Calculated properties

- CdSSeZn (space group #160): HSE06 volume per atom 24.3 Å³/atom
- Cd2Hg2MgTe5 (space group #119): r2SCAN volume per atom 35.0 Å³/atom
- Ge4Sc5 (space group #62): PBEsol volume per atom 19.1 Å³/atom
- O12Pb5V3 (space group #176): r2SCAN volume per atom 16.3 Å³/atom
- Ba2Pd2Sn (space group #71), non-spin-polarized: r2SCAN volume per atom 28.2 Å³/atom
- AgCr3O8 (space group #12): r2SCAN+U volume per atom 13.3 Å³/atom
- Sr4HfO6 (space group R-3c): r2SCAN volume per atom 15.7 Å³/atom
- Cs4O7V2 (space group #12): r2SCAN+U volume per atom 21.8 Å³/atom
- indium disilicate (In2Si2O7) (space group #12): PBE0 volume per atom 12.0 Å³/atom [expt.: volume 11.89 Å³/atom (300 K, diffraction)]
- BLiSi (space group #186): r2SCAN volume per atom 10.3 Å³/atom
- S2Sc3Si (space group #71): r2SCAN volume per atom 18.7 Å³/atom
- Ba2Cu2LaNbO8 (space group #46): r2SCAN+U volume per atom 13.6 Å³/atom